formula; symmetry; system; method; remark; highest phonon wavenumber at q = 0 (without LO–TO splitting) [cm^-1]; experiment
C30H10F6N2O4S2; P2_1/c; under 4 GPa pressure; rVV10; "doubtful: the cell isn't fully relaxed; without LO-TO splitting"; 3215; -
Ag2NaGeSi; I4mm; -; PET-OMat-S (machine-learned potential); without LO-TO splitting; 330; -
Ni5Fe3; R-3m; -; PBEsol; without LO-TO splitting; 312; -
AgPtF4; C2/m; -; PBEsol; without LO-TO splitting; 545; -
C2N2Se; Cmce; -; LDA; without LO-TO splitting; 2229; -
Al4RuCoRh2; R-3m; -; PET-OMat-S (machine-learned potential); without LO-TO splitting; 348; -
Al6Si5; R-3c; -; MACE-MPA-0 (machine-learned potential); without LO-TO splitting; 370; -
CoFeBa2O6; Fm-3m; -; MACE-MPA-0 (machine-learned potential); without LO-TO splitting; 323; -
TiNb2Ba3O9; P-3m1; -; MACE-MPA-0 (machine-learned potential); without LO-TO splitting; 553; -
Zn4HgS2Te3; Cm; -; Stillinger-Weber (force field); without LO-TO splitting; 424; -
BeHgZn2Te4; R3m; -; PBEsol; without LO-TO splitting; 460; -
CuK5O2Te; P4/mmm; -; MACE-MPA-0 (machine-learned potential); without LO-TO splitting; 627; -
Rb2CaMgBi2; P-4m2; -; PET-OMat-S+D3(BJ) (machine-learned potential); without LO-TO splitting; 203; -
B2 NiMn; -; -; PBEsol; without LO-TO splitting; 257; -
Mg5PbSe4Te2; P3m1; -; PET-OMat-S (machine-learned potential); without LO-TO splitting; 294; -
CrSrLi2O4; I-42m; -; LC-ωPBE; without LO-TO splitting; 776; -
C2H5N7O4; P2_1/c; under 1.5 GPa pressure; HSE06+D3(BJ); without LO-TO splitting; 3466; -
MnNi6; C2/m; -; MEAM (force field); without LO-TO splitting; 283; -
delafossite InCuO2; -; -; MACE-MPA-0 (machine-learned potential); without LO-TO splitting; 581; highest zone-centre phonon 678 cm⁻¹ (3-layer polytype, powder, Raman)
Hg2Ca3As4; C2/m; -; PET-OMat-S (machine-learned potential); without LO-TO splitting; 216; -
C16H6N4O4; P21; at 3 GPa; rVV10; without LO-TO splitting; 3251; -
Hf3PO; Cmcm; -; PBEsol; without LO-TO splitting; 496; -
Co5Ru3; Cmmm; -; PET-OMat-S (machine-learned potential); without LO-TO splitting; 242; -
AlScLu2O6; C2/m; -3% uniaxial strain parallel to [010]; PBEsol; without LO-TO splitting; 752; -
WPSe5; C2/c; -; PET-MAD-S 1.6 (machine-learned potential); without LO-TO splitting; 396; -
UCs2O2Cl4; C2/m; biaxial ε_∥ = +0.75%, (001) plane; r2SCAN+D4; without LO-TO splitting; 910; unstrained UCs2O2Cl4 (C2/m): highest zone-centre phonon 922 cm⁻¹ (infrared spectroscopy)
LiZrPdGa; P-43m; -; MACE-MPA-0 (machine-learned potential); without LO-TO splitting; 445; -
Pd4Pt2La2B; I4/mmm; -; PET-MAD-S 1.6 (machine-learned potential); without LO-TO splitting; 602; -
Cs2GeTe2; Ibam; -; PET-OMAD-S+D3(BJ) (machine-learned potential); without LO-TO splitting; 165; -
AuSrSe2; C2/m; -; MACE-MPA-0 (machine-learned potential); without LO-TO splitting; 208; -
Ru5Ni2Sn4; P3m1; -; PET-OMat-S (machine-learned potential); without LO-TO splitting; 238; -
AlAu2Ti; P4/mmm; -; HSE06; without LO-TO splitting; 263; -